1. Y₃Sc₂AlN₆ (P3m1), -3% (0001) biaxial strain: MACE-MPA-0 (machine-learned potential) mean atomic volume 12 Å3/atom
2. Ga₄As₃Sb (Cm): DFT (PBEsol) mean atomic volume 24 Å3/atom
3. Ge₇Sn (P3m1): PET-OMAD-S (machine-learned potential) mean atomic volume 24 Å3/atom
4. In₃P₂As (C222), uniaxial [010] strain of +0.5%: GFN1-xTB (tight binding) mean atomic volume 27 Å3/atom
5. HgZn4Se4Te (Imm2), -1.2% biaxial strain in the (001) plane: DFT (PBE) mean atomic volume 26 Å3/atom
6. PbGe₄S₅ (I4/mmm): DFT (PBEsol) mean atomic volume 21 Å3/atom
7. CSi₂ (P3m1): DFT (PBEsol) mean atomic volume 12 Å3/atom
8. PdTaNbS6 (Cm): PBE+D3(BJ) mean atomic volume 19 Å3/atom
9. Ag: DFT (PBEsol) mean atomic volume 17 Å3/atom [lab value: volume = 17.05 Å³/atom (293 K, diffraction)]
10. Zn2SSe (R3m): PBE+D3 mean atomic volume 21 Å3/atom
11. PbGe₇ (P3m1): PET-OMAD-S (machine-learned potential) mean atomic volume 25 Å3/atom
12. HfSn₃S₇Se (P3m1), P = 6 GPa: SevenNet-0+D3(BJ) (machine-learned potential) mean atomic volume 20 Å3/atom
13. Ge₂SbInTe₅ (P3m1): rVV10 mean atomic volume 31 Å3/atom
14. Ho₃Ni₆Ge₂ (Im-3m): DFT (PBE) mean atomic volume 16 Å3/atom
15. Cr (Im-3m): DFT (PBEsol) (remark: doubtful) mean atomic volume 11 Å3/atom [lab value: volume = 11.99 Å³/atom (diffraction)]
16. Mn3TeO6 (R-3), -1% biaxial strain in the (0001) plane: DFT (PBE) (remark: not the ground state) mean atomic volume 12 Å3/atom [lab value: unstrained Mn3TeO6 (R-3): volume = 12.11 Å³/atom (293 K, diffraction)]
17. Ba₂PbHfO₆ (P4/mmm): DFT (PBE) mean atomic volume 16 Å3/atom
18. rock-salt SnTe (Fm-3m): DFT (PBEsol) mean atomic volume 31 Å3/atom [lab value: volume = 31.45 Å³/atom (diffraction)]
19. CdZnSSe (P3m1), P = 6 GPa: r2SCAN meta-GGA mean atomic volume 22 Å3/atom
20. AgCuAl (P3m1), P = 3 GPa: EAM (force field) mean atomic volume 15 Å3/atom
21. cubic SrMoO3 (Pm-3m): DFT (PBE) mean atomic volume 13 Å3/atom
22. HfZr2TiO8 (Pmm2): CHGNet 0.3.0 (machine-learned potential) mean atomic volume 11 Å3/atom
23. ZnSnO3 (P2/c), -1% biaxial strain in the (001) plane: r2SCAN meta-GGA mean atomic volume 11 Å3/atom
24. Pb₅HgSe₅Te (P3m1): DFT-LDA mean atomic volume 33 Å3/atom